With r²SCAN, we obtain for CaZn5 in P6/mmm, #191 a resistivity ρ at 300 K of 12.0 μΩ-cm.
Calculations on ZrFePd6 in P4/mmm, #123 with GGA-PBEsol yield a resistivity ρ at 300 K of 11.0 μΩ-cm.
With GGA-PBEsol, we obtain for ScMnSi in P-62m, #189 a resistivity ρ at 300 K of 140.0 μΩ-cm.
With r²SCAN, we obtain for Ho2Au2In in P4/mbm, #127 a resistivity ρ at 300 K of 42.0 μΩ-cm.
Calculations on CuGeAsTe in R3m, #160 with r²SCAN yield a resistivity ρ at 300 K of 50.0 μΩ-cm.
Calculations on LiNi2P2 in I4/mmm, #139 with r²SCAN yield a resistivity ρ at 300 K of 21.0 μΩ-cm.
With GGA-PBEsol, we obtain for L10 FePd in P4/mmm a resistivity ρ at 300 K of 2.3 μΩ-cm.
With r²SCAN, we obtain for Y5RuCu4 in P4/mmm, #123 a resistivity ρ at 300 K of 26.0 μΩ-cm.
Calculations on EuMgPd in Pnma, #62 with GGA-PBEsol yield a resistivity ρ at 300 K of 17.0 μΩ-cm.
Calculations on BaZn2 in C2/c, #15 with r²SCAN yield a resistivity ρ at 300 K of 77.0 μΩ-cm.
Calculations on Nb2CTeS in P3m1 with r²SCAN yield a resistivity ρ at 300 K of 140.0 μΩ-cm.
With r²SCAN, we obtain for La7Pd3 in P63mc, #186 a resistivity ρ at 300 K of 310.0 μΩ-cm. As measured, it has a resistivity of 201.1 μΩ cm (hexagonal Th7Fe3-type, 300 K, electrical transport).
With r²SCAN, we obtain for Zr2ZnN in Cmcm, #63 a resistivity ρ at 300 K of 75.0 μΩ-cm.
With PBEsol with spin–orbit coupling, we obtain for Sr2PdPt3Al4 in P-4m2, #115 a resistivity ρ at 300 K of 28.0 μΩ-cm.
With r²SCAN, we obtain for LaMg5Ag2 in Immm, #71 a resistivity ρ at 300 K of 17.0 μΩ-cm.
Calculations on AgAl2 in P-3m1, #164 with r²SCAN yield a resistivity ρ at 300 K of 4.9 μΩ-cm.
With r²SCAN, we obtain for ThPtGa in P-62m a resistivity ρ at 300 K of 44.0 μΩ-cm.
Calculations on SnTa3S6 in P63/mcm, #193 with PBEsol with spin–orbit coupling yield a resistivity ρ at 300 K of 55.0 μΩ-cm.
With PBEsol with spin–orbit coupling, we obtain for L12 YPt3 in Pm-3m a resistivity ρ at 300 K of 17.0 μΩ-cm.
Calculations on SrRh2As2 in P21/c with GGA-PBEsol yield a resistivity ρ at 300 K of 69.0 μΩ-cm.
Calculations on Li2AgIn in F-43m, #216 with r²SCAN yield a resistivity ρ at 300 K of 8.0 μΩ-cm.
Calculations on NiZnSb in F-43m with r²SCAN yield a resistivity ρ at 300 K of 7.7 μΩ-cm.
Calculations on Mg5PdAg4 in P4/mmm with r²SCAN yield a resistivity ρ at 300 K of 4.6 μΩ-cm.
With r²SCAN, we obtain for Nb2Ge in I4/mcm, #140 a resistivity ρ at 300 K of 64.0 μΩ-cm.
With PBEsol with spin–orbit coupling, we obtain for CuAgAu2 in P4/mmm, #123 a resistivity ρ at 300 K of 3.3 μΩ-cm.
With r²SCAN, we obtain for Tm2Cu2In in P4/mbm, #127 a resistivity ρ at 300 K of 39.0 μΩ-cm.
Calculations on La3NiPt2In3 in P-62m, #189 with r²SCAN yield a resistivity ρ at 300 K of 78.0 μΩ-cm.
Calculations on zirconium tin carbide MAX phase with r²SCAN yield a resistivity ρ at 300 K of 17.0 μΩ-cm.
Calculations on LaYPd4Sn2 in P-6m2, #187 with r²SCAN yield a resistivity ρ at 300 K of 23.0 μΩ-cm.
Calculations on Sc3Se4 in C2/m, #12 with r²SCAN yield a resistivity ρ at 300 K of 37.0 μΩ-cm.
Calculations on DyAu2Si2 in I4/mmm, #139 with r²SCAN yield a resistivity ρ at 300 K of 19.0 μΩ-cm.
Calculations on ErNiAl4 in Cmcm, #63 with r²SCAN yield a resistivity ρ at 300 K of 18.0 μΩ-cm.